Within WC, MgZr2Zn (space group P4mm) is found to have a volume of 19.9 Å³/atom. SrMgSn (space group Pnma) was studied in DFT-PBEsol, where its volume equals 28.7 Å³/atom. As measured, SrMgSn (Pnma) has a volume of 29.35 Å³/atom (diffraction). Within optB88-vdW, MgCd5S2Te4 (space group P3m1) (6 GPa) is found to have a volume of 29.0 Å³/atom. La4O (space group Pm-3m) was studied in DFT-PBEsol, where its volume equals 26.5 Å³/atom. Within DFT-PBEsol, ScAl3N4 (space group P3m1) (-3% biaxial strain in the (0001) plane) is found to have a volume of 10.9 Å³/atom. HfPdZnSi2 (space group I-4m2) was studied in DFT (r2SCAN), where its volume equals 15.2 Å³/atom. Within DFT-PBEsol, Sc2CaSnO6 (space group R3) is found to have a volume of 12.3 Å³/atom. Within DFT-PBEsol, InAl2AsBi2 (space group P3m1) is found to have a volume of 30.6 Å³/atom. YLuCo2C2 (space group Fmmm) was studied in BEEF-vdW, where its volume equals 14.8 Å³/atom. Ba2TiTaO6 (space group Fm-3m) was studied in TPSS, where its volume equals 13.4 Å³/atom. FeAlGe (space group P4/nmm) was studied in vdW-DF3-opt1, where its volume equals 14.1 Å³/atom. CaAlLaAg (space group P4mm) was studied in hybrid DFT (HSE06), where its volume equals 27.0 Å³/atom. ordered Mg0.6Hg0.4O (space group R-3m) was studied in PET-OMat-S (machine-learned potential), where its volume equals 11.7 Å³/atom. Within rev-vdW-DF2, YRu2GeSi (space group Fmm2) is found to have a volume of 17.1 Å³/atom. Within DFT (r2SCAN), LiSc2TaO6 (space group P21/c) is found to have a volume of 11.0 Å³/atom. TeAsCl (space group P6_3mc) (ε_[1-100] = +1.2%, uniaxial) was studied in PET-MAD-S 1.6+D3(BJ) (machine-learned potential), where its volume equals 26.9 Å³/atom.